Computed values

compound & symmetry & case & functional & remark & result & measured \\
\hline
monoclinic WO3 & P21/c & - & vdW-DF2 & it relaxed far from the starting structure & formation enthalpy -2.5 eV atom⁻¹ & formation enthalpy = -200 kcal/mol \\
CeB$_{6}$ & #221 & - & PBE+D3 & - & G$_{iso}$ 124 GPa; orientation-averaged Young's modulus 300 GPa; isotropic Poisson's ratio 0.215; second-order elastic constant C$_{11}$ 501 GPa; second-order elastic constant C$_{12}$ 12.7 GPa; second-order elastic constant C$_{13}$ 12.7 GPa & C11 = 508 GPa (CsCl-type), C12 = 16 GPa (CsCl-type) \\
BiTeI & P3m1 & - & r2SCAN+rVV10 & - & length of lattice vector a 4.357 Å; c lattice constant 7.012 Å & a = 4.31, c = 6.83 Å (CdI2 type (C6)) \\
SrB$_{6}$ & #221 & - & rev-vdW-DF2 & - & volume 10 Å3/atom & - \\
CaC2-type KO$_{2}$ & - & - & DFT-PBE & - & volume 18 Å3/atom & volume = 18.16 Å³/atom (diffraction) \\
CoF2 & P42/mnm & on the r2SCAN+U structure & RPA & from ferromagnetic hcp Co and F₂ molecules & formation enthalpy -2.2 eV atom⁻¹ & formation enthalpy = -692 kJ/mol (single crystal, 298 K) \\
β-K2SO4-type Ba$_{2}$SiO$_{4}$ & - & - & MS2 & - & length of lattice vector a 7.502 Å; unit cell dimension b 5.783 Å; c lattice constant 10.249 Å & a = 7.513, b = 5.772, c = 10.225 Å (diffraction, on the paper's own axes) \\
1T-TiSe2 & P-3m1 & - & DFT (r2SCAN) & - & second-order elastic constant C$_{33}$ 21.5 GPa; second-order elastic constant C$_{44}$ 7.4 GPa; second-order elastic constant C$_{66}$ 43.5 GPa & C33 = 39 GPa (trigonal, single crystal, inelastic neutron scattering), C44 = 14.3 GPa (trigonal, single crystal, inelastic neutron scattering), C66 = 39 GPa (trigonal, single crystal, inelastic neutron scattering) \\
chalcopyrite AlAgS$_{2}$ & - & - & rev-vdW-DF2 & - & calculated band gap 1.9 eV & band gap = 3.13 eV (single crystal, room-temperature gap) \\
SrHI$_{3}$O$_{9}$ & #14 & - & revTPSS & - & length of lattice vector a 7.073 Å; unit cell dimension b 16.221 Å; c lattice constant 7.390 Å; β angle 93.25 deg & - \\
CrBaO$_{4}$ & #62 & - & rVV10 & - & bulk elastic modulus 56 GPa & bulk modulus = 53 GPa \\
CsCl-type IrSc & - & - & BLYP & - & volume 18 Å3/atom & volume = 16.48 Å³/atom (diffraction) \\
Fe$_{2}$GeO$_{4}$ & #227 & geometry optimized at the r²SCAN+U level & PBEsol with its own U and V & - & m$_{spin}$(Fe) 3.46 μ_B & ordered moment = 3 μB (for Fe, give or take 0.1, in a non-coplanar order with six propagation vectors, by neutron diffraction, on a single crystal) \\
perovskite MnTbO$_{3}$ & - & - & AM05 & 4f levels left out & calculated band gap 0.3 eV & smallest direct gap = 1.7 eV (single crystal, 295 K, ellipsometry) \\
LuCd$_{4}$O$_{10}$B$_{3}$ & #8 & - & B3LYP & - & calculated direct band gap 4.03 eV & - \\
diopside (MgCaSi$_{2}$O$_{6}$) & - & - & DFT-PBEsol & - & high-frequency dielectric constant ε$_{∞}$ 3.06 & - \\